Calculated properties

Task: estimate the DFT-r2SCAN result for Mo8MnCoPt2Ni4 in I4/mmm.
Answer: calculated band gap Eg 0.00 eV

Task: estimate the DFT-PBEsol result for trigonal CrNiTe₂ in P-3m1, trigonal.
Answer: calculated band gap Eg 0.00 eV

Task: estimate the DFT-PBE result for Cu3AgO2 in R-3m.
Answer: calculated band gap Eg 0.69 eV

Task: estimate the DFT-r2SCAN result for a (11-20) slab of trigonal Cd₂PI in P3m1, trigonal (6.5 Å thick layer).
Answer: calculated band gap Eg 1.79 eV

Task: estimate the DFT-PBEsol result for NaAg2Cu3Cl6 in P31m.
Answer: calculated band gap Eg 0.56 eV

Q: What does GW (G₀W₀@PBE) give for cubic Ga₄As₃P in P-43m, cubic?
A: The calculated band gap Eg is 1.59 eV.
In the lab, Ga4As3P (alloy, F-43m) shows a band gap of 1.72 eV (film, photoluminescence).

Q: What does DFT-HSE06 give for a (0 1 0) slab of orthorhombic TiSiO₄ (titanium orthosilicate) in Cmmm, orthorhombic (15.9 Å thick layer)?
A: The calculated band gap Eg is 2.41 eV.

Task: estimate the DFT-HSE06 result for tetragonal PbTiO3 in P4mm.
Answer: calculated band gap Eg 3.30 eV

Q: What does DFT-r2SCAN give for a (11-20) slab of A-type lanthanum oxide (3.9 Å thick layer)?
A: The calculated band gap Eg is 3.18 eV.
Measurements on bulk La2O3 (P-3m1) find a band gap of 6.0 eV (indirect, approximate).

Task: estimate the DFT-r2SCAN result for a (1 0 0) slab of orthorhombic HfGeO₄ (hafnium germanate) in Cmmm, orthorhombic (6.6 Å thick layer).
Answer: calculated band gap Eg 2.35 eV

Q: What does DFT-PBE give for FeSi-type ruthenium monosilicide?
A: The calculated band gap Eg is 0.22 eV.
Measurements on RuSi (P213) find a band gap of 0.31 eV (activated resistivity).

Task: estimate the PBE+D3(BJ) result for a sheet of MoW2S6 in Cm (1 layer).
Answer: calculated band gap Eg 1.78 eV